Computed values

With PET-MAD-S 1.6 (machine-learned potential), we obtain for trigonal Ga2AlN2As [P3m1, #156] (on the lattice of Ga2AlN2P) (remark: without LO-TO splitting) a highest zone-center phonon of 756 cm⁻¹.

Calculations on tetragonal LuNbO4 [P4/nbm, #125] with r2SCAN+D3(BJ)-ATM (remark: doubtful) yield a hole mass (harmonic mean over directions) of 6.265 m_e.

Calculations on Sc2GaAl3 [R-3m] with HSE06 yield a density of states within about 0.2 eV of the Fermi level of 0.420 states/eV per atom.

Calculations on Ga2Al2As3Sb [C2] (-3% biaxial strain in the (001) plane) with r2SCAN yield a volume of 23.4 Å³ per atom.

Calculations on monoclinic CsH2N [Cm, #8] with HSE06 yield a theoretical band gap of 3.08 eV.

With SevenNet-0 (machine-learned potential), we obtain for monoclinic Ba5MgS6 [C2/m, #12] a lowest optical phonon at the zone centre (negative if imaginary) of -116.5 cm⁻¹.

Calculations on rhombohedral MoB3 [R-3m, #166] (+1.6% biaxial strain in the (0001) plane) with HSE06 yield a volume of 9.2 Å³ per atom.

Calculations on monoclinic Ba2AgAuO4 [C2/m, #12] with HSE06 yield a bulk modulus of 78 GPa.

Calculations on cubic Cu2Si [Fm-3m, #225] (on the lattice of Cu2Ge) with PBEsol yield a density of states within about 0.2 eV of the Fermi level of 0.389 states/eV per atom and a mean Fermi velocity of 10.30 10⁵ m/s.

Calculations on trigonal Mg2Cd4SeTe5 [P3m1, #156] with LDA yield a formation energy of -0.55 eV per atom.

With N12, we obtain for MgNb2O6 [C2/m] a hole mass (harmonic mean over directions) of 2.479 m_e.

Calculations on hexagonal YHBrI [P6_3mc, #186] (-1% uniaxial strain along [0001]) with r2SCAN+D3(BJ) yield an energy relative to the unstrained cell of 0.230 meV/atom and a uniaxial stress, positive in tension of -0.312 GPa.

Calculations on trigonal ZrMo2SiC4 [P3m1, #156] (+0.5% biaxial strain in the (10-10) plane) with PET-OMat-S (machine-learned potential) yield a volume of 13.1 Å³ per atom.

With SevenNet-l3i5 (machine-learned potential), we obtain for Sr2TiRuO6 [I4/m] (at 10 GPa) a lowest optical phonon at the zone centre (negative if imaginary) of 42.69 cm⁻¹.

Calculations on orthorhombic Mg6CdO7 [Immm, #71] (on the lattice of Mg6ZnO7) with vdW-DF-C09 yield a theoretical smallest direct gap of 3.486 eV.

Experimentally, Ga3P2Sb (alloy, F-43m) has a band gap of 1.7 eV (film, spectroscopic ellipsometry). With HSE06, we obtain for Ga3P2Sb [I-4m2] a theoretical band gap of 1.28 eV.

Calculations on CsNaHgS2 [I-4m2] with vdW-DF-C09 yield an electron effective mass of 0.20 electron masses.

Calculations on tetragonal ScPt2Ga [I-4m2, #119] with HSE06 yield a formation energy of -1.12 eV per atom.

Calculations on rhombohedral CuGePAs [R3m, #160] with PBEsol yield a formation energy of 0.00 eV per atom.

With r2SCAN+SOC, we obtain for triclinic CaIn2PbI3Br3 [P1, #1] a formation energy of -1.21 eV per atom.

With AM05, we obtain for tetragonal MoIr2Al [P4/mmm, #123] a lowest optical phonon at the zone centre (negative if imaginary) of 117.2 cm⁻¹.

With HSE06, we obtain for CuTl2PS2 [I-4m2] (on the lattice of CuIn2PS2) a theoretical band gap of 0.00 eV.

With HSE06, we obtain for tetragonal ZrTaSi [P4/nmm, #129] a volume of 18.0 Å³ per atom.

Calculations on orthorhombic AlBP2 [Pmn2_1, #31] (+0.75% uniaxial strain along [100]) with r2SCAN yield a volume of 15.8 Å³ per atom.

With HSE06, we obtain for ScTaTiFe3 [I4/mmm] a theoretical band gap of 0.00 eV.

With HSE06, we obtain for tetragonal Mg5ZnO6 [P-4m2, #115] a formation energy of -2.45 eV per atom.

With PET-OMAD-S (machine-learned potential), we obtain for trigonal ordered HgSe0.5Te0.5 [P3m1, #156] (+2.25% uniaxial strain along [1-100], other dimensions held) (remark: without LO-TO splitting) a highest zone-center phonon of 163 cm⁻¹.

Calculations on monoclinic V2Se5 [C2/c, #15] with PET-OMat-S (machine-learned potential) yield a volume of 21.4 Å³ per atom.

With MACE-MPA-0 (machine-learned potential), we obtain for rhombohedral Sc6WO12 [R-3, #148] (on the lattice of Ti6WO12) a lowest optical phonon at the zone centre (negative if imaginary) of 150.5 cm⁻¹.

With r2SCAN, we obtain for trigonal Ca2YS3 [P-3m1, #164] (-1.5% uniaxial strain along [0001]) a density of states within about 0.2 eV of the Fermi level of 0.223 states/eV per atom, an energy relative to the unstrained cell of 1.558 meV/atom and a uniaxial stress, positive in tension of -1.475 GPa.

Calculations on GaBr2I [C2/m] with GLLB-SC (remark: doubtful) yield a hole mass (harmonic mean over directions) of 3.306 m_e.

With HISS, we obtain for tetragonal CuGa3P2Te2 [P-4m2, #115] a theoretical smallest direct gap of 1.464 eV and a hole mass (harmonic mean over directions) of 0.266 m_e.